{"formula": "IrIn3", "sg": "P42/mnm", "xc": "r2SCAN", "density of electronic states at εF [per eV per atom]": 0.19}
{"formula": "Ga2RuLa", "sg": "Pnma", "xc": "r2SCAN", "Bader partial charge averaged over La sites [e]": 1.36, "Bader partial charge averaged over Ru sites [e]": -1.00, "Bader partial charge averaged over Ga sites [e]": -0.18}
{"formula": "Fr2KTmCl6", "sg": "Fm-3m", "xc": "HSE06", "remark": "4f levels left out", "theoretical band-gap energy [eV]": 6.43}
{"formula": "InNi16Ca2", "sg": "R3m", "xc": "r2SCAN", "net spin moment [μB per atom]": 0.43}
{"formula": "Ti4AuGeN2", "sg": "P-6m2", "xc": "r2SCAN", "V/N [Å^3/atom]": 13.0}
{"formula": "C6H8CdN10O2", "sg": "Fdd2", "xc": "r2SCAN+rVV10", "electron effective mass along the c axis [m_e]": 9.5, "electron effective mass along b [m_e]": 9.7, "electron m* (∥ a) [m_e]": 13}
{"formula": "CuPd6Se2", "sg": "Fmmm", "xc": "r2SCAN", "Im ε_inter at ħω = 0.5 eV": 95, "Im ε_inter at ħω = 0.75 eV": 54, "Im ε_inter at ħω = 1 eV": 41, "Im ε_inter at ħω = 1.25 eV": 32, "Im ε_inter at ħω = 1.5 eV": 24, "Im ε_inter at ħω = 2 eV": 19}
{"formula": "In12ScSr3", "sg": "P4/mmm", "xc": "r2SCAN", "unscreened plasma frequency [eV]": 5.34, "rms Fermi velocity ⟨v_F²⟩^(1/2) [×10⁵ m/s]": 7.99, "ρ0λ product [×10⁻¹⁶ Ω m²]": 14.7, "lowest free-carrier plasma energy [eV]": 4.97, "highest plasma frequency ωp in any direction [eV]": 5.52, "ρλ product along the best axis [×10⁻¹⁶ Ω m²]": 13.9}
{"formula": "Li4CoPdO6", "sg": "C2", "xc": "r2SCAN+U", "effective mass of electrons at an angle of 4° to [101] [m_e]": 16, "electron effective mass along b [m_e]": 16, "effective mass of electrons at an angle of 4° to [10−1] [m_e]": 23}
{"formula": "CaSbCl6", "sg": "C2/m", "xc": "r2SCAN+rVV10 shifted to the HSE06 gap", "theoretical blueshift of the absorption onset from the bandgap [eV]": 0.06, "photon energy at which the direct absorption coefficient reaches 10 μm⁻¹ [eV]": 0.96, "direct absorption coefficient at 589 nm [per μm]": 0.00, "ideal solar cell efficiency for a 0.5 μm thick absorber with direct absorption only [%]": 11.6}
{"formula": "Sc5PSe5", "sg": "C2/m", "xc": "r2SCAN", "R at λ = 450 nm [%]": 30, "R at λ = 550 nm [%]": 23, "R at λ = 633 nm [%]": 19, "R at λ = 650 nm [%]": 18}
{"formula": "In2Ga17", "sg": "R-3m", "xc": "r2SCAN", "⟨V_Bader⟩(In) [Å^3]": 22.2, "⟨V_Bader⟩(Ga) [Å^3]": 19.1}
{"formula": "NdK3P2S8", "sg": "P21/c", "xc": "r2SCAN+rVV10", "remark": "4f levels left out", "theoretical lowest direct bandgap [eV]": 2.75}
{"formula": "Sr9Ge3N2", "sg": "P-3m1", "xc": "r2SCAN", "Sr–N nearest-neighbor distance [angstrom]": 2.44, "Sr–Ge nearest-neighbor distance [angstrom]": 3.63}
{"formula": "beta-FeP4", "sg": "C2/c", "xc": "r2SCAN+SOC", "valence-band spin-splitting energy [meV]": 0.00, "spin-splitting parameter α of the valence band [eV Å]": 0.00, "conduction-electron spin splitting [meV]": 0.00, "k-linear conduction-band spin-splitting coefficient [eV Å]": 0.00}
{"formula": "Al4AuCu3La2", "sg": "P-4m2", "xc": "r2SCAN", "density of electronic states at εF [per eV per atom]": 0.64}
{"formula": "CrAg2F7", "sg": "C2/c", "xc": "r2SCAN+U", "main component Vzz of the EFG tensor at Ag [×10²¹ V/m²]": 7.24, "ηQ(Ag)": 0.17, "main component Vzz of the EFG tensor at Cr [×10²¹ V/m²]": 5.96, "ηQ(Cr)": 0.67, "unsigned quadrupole coupling constant (QCC) of Cr [MHz]": 21.6, "maximum chromium nuclear quadrupole resonance (NQR) frequency [MHz]": 11.6}
{"formula": "NiCuAs6", "sg": "C2/m", "xc": "r2SCAN", "Ni–As nearest-neighbor distance [angstrom]": 2.39, "Cu–As nearest-neighbor distance [angstrom]": 2.46}
{"formula": "NbTaCoO6", "sg": "P42nm", "xc": "r2SCAN+U", "theoretical lowest direct bandgap [eV]": 2.73, "theoretical band-gap energy (incl. SOC) [eV]": 2.69}
{"formula": "Sr3Na4P4", "sg": "Immm", "xc": "r2SCAN", "electron effective mass for density of states calculations [m_e]": 1.5, "effective conduction band density of states (300 K) [cm^-3]": 4.6e+19, "gap to the next-higher conduction band [eV]": 1.14, "effective hole mass [m_e]": 0.60, "hole DOS mass mdh [m_e]": 0.77, "valence-band effective DOS at 300 K [cm^-3]": 1.7e+19}
{"formula": "Na5Co2O5", "sg": "C2/c", "xc": "HSE06", "theoretical lowest direct bandgap [eV]": 3.03}
{"formula": "Tl2FeCl4", "sg": "P21", "xc": "r2SCAN+U+rVV10", "net spin moment [μB per atom]": 0.00}
{"formula": "SrSn4(PO4)6", "sg": "R-3", "xc": "r2SCAN", "ratio of bulk to shear moduli (K/G)": 1.36, "longitudinal sound velocity vL [km/s]": 5.86, "sound velocity vT (shear mode) [km/s]": 3.57, "average sound velocity [km/s]": 3.95, "Debye temperature [K]": 495, "glass limit of κ_lat [W/m-K]": 1.3}
{"formula": "C12H14MnN4O14", "sg": "P-1", "xc": "r2SCAN+U+rVV10", "net magnetization [T]": 0.14}
{"formula": "FeRuRh3", "sg": "P21/m", "xc": "r2SCAN", "V/N [Å^3/atom]": 13.5}
{"formula": "Ni2Sr2Ge", "sg": "C2/c", "xc": "r2SCAN", "unscreened Drude plasma energy [eV]": 2.40, "minimum principal-axis bare plasma energy ħω_p,min [eV]": 1.35, "ħω of the lowest plasmon [eV]": 11.55, "localized surface plasmon resonance quality factor −ε1/ε2 at 633 nm": 0.12, "solar energy absorption of an opaque layer [%]": 46, "luminous transmittance of a 10 nm thick film [%]": 36}
{"formula": "EuIrIn4", "sg": "Cmcm", "xc": "r2SCAN", "V/N [Å^3/atom]": 23.7, "expt.": "volume = 23.69 Å³/atom (293 K, diffraction)"}
{"formula": "PtAg6F12", "sg": "R-3", "xc": "r2SCAN", "net spin moment [μB per atom]": 0.11}
{"formula": "Sn2RhCoLa", "sg": "P4/nmm", "xc": "r2SCAN", "maximum spin moment within an atomic sphere [μB]": 1.29}
{"formula": "CeSe4Br6", "sg": "P-1", "xc": "r2SCAN+rVV10", "average electron effective mass [m_e]": 11.00}
{"formula": "Ni4SrAs3", "sg": "P4/mmm", "xc": "r2SCAN", "4d-projected local density of states at the Fermi level per eV per strontium atom": 0.24, "3d-projected local density of states at the Fermi level per eV per nickel atom": 0.79, "4s-projected local density of states at the Fermi level per eV per arsenic atom": 0.041, "4p-projected local density of states at the Fermi level per eV per arsenic atom": 0.48}
{"formula": "ZnCoHf2", "sg": "P4/mmm", "xc": "r2SCAN", "Hf–Co nearest-neighbor distance [angstrom]": 2.80, "Hf–Zn nearest-neighbor distance [angstrom]": 2.80}